Q: What does r²SCAN give for rutile-type ZrO2 (+1.2% isotropic strain within the (100) plane)?
A: The calculated E_gap is 4.04 eV.
In experiments on unstrained ZrO2 (phase not stated), the band gap is 5.8 eV (indirect).

Q: What does GW (G0W0@PBE) give for MgBaS2 [R-3m] (lattice parameters set to SrMgS2 values)?
A: The calculated E_gap is 2.80 eV.

Task: estimate the SCAN result for Al2InPt [P-3m1].
Answer: calculated E_gap 0.00 eV

Q: What does LDA give for AuO2 [Fm-3m]?
A: The calculated E_gap is 0.00 eV.

Task: estimate the r²SCAN+D3(BJ) result for In4Ga2P3As3 [Cm] (+5.4% shear strain between [001] and [010]).
Answer: calculated E_gap 0.54 eV

Q: What does LDA give for SnO2 [P3121]?
A: The calculated E_gap is 1.10 eV.
Experimentally, SnO2 (phase not stated) has a band gap of 3.6 eV (bulk, approximate).

Task: estimate the GGA-PBE result for B3 TiC.
Answer: calculated E_gap 0.42 eV

Q: What does PBE+D3(BJ) give for CdI2-type MgI2 (+2.4% biaxial strain parallel to (0001), zero out-of-plane strain)?
A: The calculated E_gap is 3.37 eV.

Task: estimate the r²SCAN+rVV10 result for Au5In3O4 [C2/m].
Answer: calculated E_gap 0.00 eV

Task: estimate the HSE06@PBE result for NbYO4 [P-4m2] (under 6 GPa).
Answer: calculated E_gap 3.85 eV
In experiments on NbYO4 (C2/c) at ambient pressure, the band gap is 4.1 eV (powder, absorption edge and luminescence excitation).

Q: What does PBE0@PBE give for ordered Ge0.5Si0.5O2 [C2]?
A: The calculated E_gap is 7.05 eV.

Task: estimate the LDA result for PbGe [F-43m] (under 4 GPa).
Answer: calculated E_gap 0.00 eV

Task: estimate the r²SCAN+rVV10 result for ordered Cd0.875Zn0.125Se [P3m1].
Answer: calculated E_gap 1.04 eV

Q: What does mBJ give for ZnMgTl2H6 [Fm-3m]?
A: The calculated E_gap is 1.91 eV.

Q: What does HSE06@PBE give for Bi3Te2Se [P3m1] (remark: doubtful: the step to a band edge, which was taken from another method's bands, may not hold here)?
A: The calculated E_gap is 0.33 eV.

Q: What does HSE give for MnCd2SeTe2 [Imm2] (-3% biaxial strain parallel to (001), zero out-of-plane strain)?
A: The calculated E_gap is 1.51 eV.

Q: What does PBE0 give for Ga2TeSe [R3m]?
A: The calculated E_gap is 1.43 eV.
Measurements on GaTe0.5Se0.5 (alloy, monoclinic, C2/m) find a band gap of 1.8 eV (nanostructure, photoluminescence).

Q: What does WC give for WTa5C6 [Cmmm]?
A: The calculated E_gap is 0.00 eV.

Task: estimate the HSEsol result for Mo2W2Se7Te [P3m1].
Answer: calculated E_gap 0.95 eV

Q: What does HSE06@PBE give for ordered Al0.5In0.5N [R-3m]?
A: The calculated E_gap is 3.26 eV.
When Al0.5In0.5N (alloy, wurtzite, P63mc) is measured, the optical gap is 2.56 eV (film, sputtered on sapphire, degenerate n-type 10^20-10^21 cm-3, Burstein-Moss shifted).

Q: What does HSE03 give for In2SiS [R3m]?
A: The calculated E_gap is 0.00 eV.

Q: What does GGA-PBEsol give for HgYCsSe3 [Cmcm] (+2% isotropic strain within the (001) plane)?
A: The calculated E_gap is 1.34 eV.
Measurements on unstrained HgYCsSe3 (orthorhombic, Cmcm) find a band gap of 2.54 eV (single crystal, (001) face, measured on (001) crystal face).

Q: What does r²SCAN give for ordered GeSe0.5Te0.5 [Cm] (39% unlike-species pairs, Cm ordering)?
A: The calculated E_gap is 0.37 eV.

Q: What does PW91 give for a two-dimensional structure of GeSb2S2Te2?
A: The calculated E_gap is 0.24 eV.